Crystal & Space group & Case & Theory & Remark & Result & observed \\
\hline
CuPt-ordered GaAs0.5Sb0.5 & - & -3% [1-100] uniaxial strain & MACE-MPA-0 (machine-learned potential) & - & mean atomic volume 26.4 Å^3/atom & - \\
SnSe & - & sheet, -2% biaxial strain in its plane & HSE06@PBE & - & calculated Eg (direct) 1.030 eV & - \\
Hf4S5TeSe2 & Cm & - & PET-OMat-S (machine-learned potential) & - & heat of formation -1.41 eV per atom & - \\
Si2GeSn & Pmm2 & +3% biaxial strain in the (001) plane, other dimensions held & GFN1-xTB (tight binding) & - & frequency of the lowest Γ-point optical mode (negative values denote imaginary frequencies) 71.47 1/cm & - \\
L12 TaCo3 & Pm-3m, No. 221 & +1.5% equibiaxial strain in (110), other strain components zero & r2SCAN+rVV10 & - & electronic DOS in a window of about ±0.2 eV centered on the Fermi energy 0.731 states/eV per atom; avg. Fermi velocity vF 2.920 10⁵ m/s & - \\
KMgF3 fluoroperovskite & - & - & PBEsol & - & conduction-band effective mass 0.51 m0 & - \\
Cr8 Mg3 Mn1 O16 & Cm, No. 8 & - & PBE+U & - & heat of formation -2.56 eV per atom & - \\
wurtzite ZnSe & - & -1.5% biaxial strain parallel to (0001) & GLLB-SC & - & orientationally averaged effective hole mass (harmonic average) 0.312 m0 & unstrained ZnSe (zincblende, F-43m): hole mass 0.6 m_e \\
ordered Zr0.25Hf0.75O2 & Cm, No. 8 & - & PBE & - & calculated Eg (direct) 4.909 eV & - \\
Al1 Cr3 N1 & Pm-3m, No. 221 & - & r2SCAN & - & electronic DOS in a window of about ±0.2 eV centered on the Fermi energy 0.947 states/eV per atom & - \\
Hg1 Na3 & Fm-3m, No. 225 & - & PBEsol & - & frequency of the lowest Γ-point optical mode (negative values denote imaginary frequencies) 63.37 1/cm & - \\
Ba1 O6 Pb1 Sn2 & P4/mmm, No. 123 & - & r2SCAN & - & mean atomic volume 13.8 Å^3/atom & - \\
Ba1 Li1 P1 & P-6m2, No. 187 & - & PET-MAD-S 1.6 (machine-learned potential) & without LO-TO splitting & highest Γ-point phonon frequency 359 1/cm & - \\
C2 In1 Mg1 Mn6 & Fm-3m, No. 225 & ferromagnetic (111) sheets with alternating magnetization & MS2 & doubtful: the cell isn't fully relaxed & net spin moment 0.08 μB per atom & - \\
Ag1 Fe1 Mn1 O4 & Pnma, No. 62 & - & PBE+U & - & net spin moment 1.14 μB per atom & - \\
Cd1 Pb1 Se2 & Pmn21, No. 31 & - & PBEsol & - & calculated Eg (direct) 0.929 eV & - \\
SnGe & P63mc & - & SevenNet-l3i5 (machine-learned potential) & - & stiffness matrix element C44 16.04 GPa; Voigt-Reuss-Hill Poisson ratio ν_VRH 0.365; hardness (Vickers, empirical estimate) 2.504 GPa; longitudinal sound velocity vl (polycrystalline) 3.781 km s⁻¹; isotropic aggregate VS 1.744 km s⁻¹; Debye temperature derived from elastic moduli 190.1 K & - \\
Ga2 Lu1 O6 Sc1 & P-3m1, No. 164 & - & PBE & - & conduction-band effective mass 0.34 m0 & - \\
Au & Fm-3m & - & LDA & - & mean atomic volume 16.9 Å^3/atom & volume 16.88 Å³/atom (293 K, diffraction) \\
δ-Pd2Al3 & - & - & r2SCAN & - & mean atomic volume 15.9 Å^3/atom & - \\
B4 N3 Sb1 & P-6m2, No. 187 & - & RPBE+D3 & - & heat of formation 1.23 eV per atom & - \\
BaO & P4/nmm & - & GW (G₀W₀@PBE) & - & calculated Eg (direct) 4.627 eV & BaO (NaCl type, Fm-3m): smallest direct gap 3.98 eV (single crystal, 2 K, direct gap at X point) \\
Bi1 Cl6 Cs2 Li1 & P4/mmm, No. 123 & - & PET-OMat-S (machine-learned potential) & - & frequency of the lowest Γ-point optical mode (negative values denote imaginary frequencies) -125.0 1/cm & - \\
ordered SrTi0.5Zr0.5O3 & I4/m, No. 87 & - & r2SCANh & - & calculated electronic band gap 3.88 eV & - \\